Simulation summary

tetragonal Fr₂RbH₃ (I4/mmm), -3% equibiaxial strain in (100) / SG4 / V/N 29.3 Å³ per atom
GeIn2Te4 (R3m) / r2SCAN+rVV10 / V/N 29.9 Å³ per atom
hexagonal HfMgB₄ (P6/mmm), superlattice period 2 + 2 / r²SCAN / V/N 9.8 Å³ per atom
trigonal Zn₈Se₅Te₃ (P3m1) / Stillinger-Weber (force field) / V/N 24.9 Å³ per atom
rhombohedral Sc₂InC (R3̄m) / TM / V/N 18.2 Å³ per atom
tetragonal Zr₂Si (I4/mcm) / r2SCAN+SOC / V/N 19.4 Å³ per atom; vs measured: volume = 19.39 Å³/atom (diffraction)
cubic GdRu₂ (Fd3̄m) / HSE (remark: not the ground state) / V/N 17.7 Å³ per atom
rutile-type ZrO₂ (P4₂/mnm), +1% equibiaxial strain in (001) / r²SCAN / V/N 13.1 Å³ per atom; vs measured: unstrained ZrO2 (P21/c): volume = 11.70 Å³/atom (diffraction)
trigonal Mg₃HgO₄ (P3m1) / GGA-PBEsol / V/N 13.1 Å³ per atom
trigonal LaPbSbO₆ (P312), at 15 GPa / BLYP / V/N 14.1 Å³ per atom
orthorhombic W₄AlGa (Cmmm) / PET-MAD-S 1.6 (machine-learned potential) / V/N 15.5 Å³ per atom
Sc3Zr2TiCo6 (Cmmm), -2.4% biaxial strain in the (001) plane / GGA-PBEsol / V/N 14.4 Å³ per atom